Task: estimate the PBEsol result for V2PtAuNi8 [P-4m2].
Answer: average DOS within approximately ±0.4 eV of the Fermi level 1.043 states/eV per atom

Task: estimate the AM05 result for FeAlGe [P4_2/mmc] (remark: doubtful: it includes the strain energy of another functional's geometry).
Answer: total energy with respect to the P4/nmm structure 79.24 meV/atom

Task: estimate the MS0 result for C10H8N2O2 [P2_1/c].
Answer: calculated E_gap 3.35 eV

Q: What does BEEF-vdW give for Co4PdNi [Cm] (remark: doubtful: it includes the strain energy of another functional's geometry)?
A: The E_f is 0.09 eV/atom.

Task: estimate the vdW-DF result for AuLi2S2 [I4/mmm].
Answer: average DOS within approximately ±0.2 eV of the Fermi level 0.454 states/eV per atom

Task: estimate the LDA (VWN) result for CsScTe2 [P6_3/mmc].
Answer: directional harmonic mean hole mass ⟨1/mh*⟩⁻¹ 0.325 m_0

Task: estimate the rev-vdW-DF2 result for Sb2SeTe2 [R3m].
Answer: volume per atom 30.7 Å3/atom
Experiment gives Sb2SeTe2 (R-3m) a volume of 30.32 Å³/atom (302 K, diffraction).

Q: What does GFN1-xTB (tight binding) give for Nb8Ti [I4/mmm] (-3.6% equibiaxial strain in (100))?
A: The volume per atom is 18.0 Å3/atom.

Task: estimate the PBEsol result for Cd3Hg3SSe5 [P3m1].
Answer: lowest zone-center optical phonon frequency (negative if imaginary) 15.48 cm-1

Task: estimate the PET-OMAD-S (machine-learned potential) result for CuIn3Sb2S2 [P-4m2] (remark: without LO-TO splitting).
Answer: highest optical phonon frequency at Γ 265 cm-1

Q: What does PBEsol+DMFT give for FeRh4Si2 [R-3m]?
A: The max. long-lived d moment (PM state) is 2.798 μ_B and the maximum equal-time d-shell moment is 2.954 μ_B.

Task: estimate the PET-OMat-S (machine-learned potential) result for CoPd2RuGe8 [C2] (remark: without LO-TO splitting).
Answer: highest optical phonon frequency at Γ 235 cm-1

Q: What does WC give for Co2Pd2GeSi [P4mm] (remark: doubtful: it includes the strain energy of another functional's geometry)?
A: The E_f is -0.12 eV/atom.

Q: What does PET-OMat-S (machine-learned potential) give for Fe3As2O8 [P-1] (-1% equibiaxial strain in (001))?
A: The volume per atom is 13.2 Å3/atom.

Q: What does LDA give for Zn2STe [I-42d]?
A: The calculated Eg^dir is 1.322 eV.

Q: What does r2SCAN give for MnZn6 [Cmmm]?
A: The net magnetic moment μ is 0.45 Bohr magnetons per atom.

Task: estimate the r²SCAN+D3(BJ) result for HfTaS2Se2 [C2/m] (-2.25% equibiaxial strain in (100)).
Answer: volume per atom 21.4 Å3/atom

Q: What does rVV10 give for C5H10N2O5 [C2/c] (at 0.5 gigapascals)?
A: The calculated E_gap is 4.61 eV.

Q: What does EV93 give for Au5Cu3 [I4mm] (at 8 gigapascals)?
A: The average DOS within approximately ±0.2 eV of the Fermi level is 0.263 states/eV per atom.

Task: estimate the HSE06 result for La3Hg3Sb4 [I-43d].
Answer: calculated E_gap 0.00 eV

Task: estimate the MS-PBEl result for In3CuAl3Ge2 [P-62m].
Answer: volume per atom 19.3 Å3/atom

Q: What does HSEsol give for Mg4SiGe3P2As6 [P1]?
A: The calculated Eg^dir is 1.822 eV.

Task: estimate the PBEsol result for Ga4NP2As [Pmm2].
Answer: average DOS within approximately ±0.2 eV of the Fermi level 0.023 states/eV per atom

Q: What does MACE-MPA-0 (machine-learned potential) give for TiFe4Ir [F-43m] (remark: without LO-TO splitting)?
A: The highest optical phonon frequency at Γ is 284 cm-1.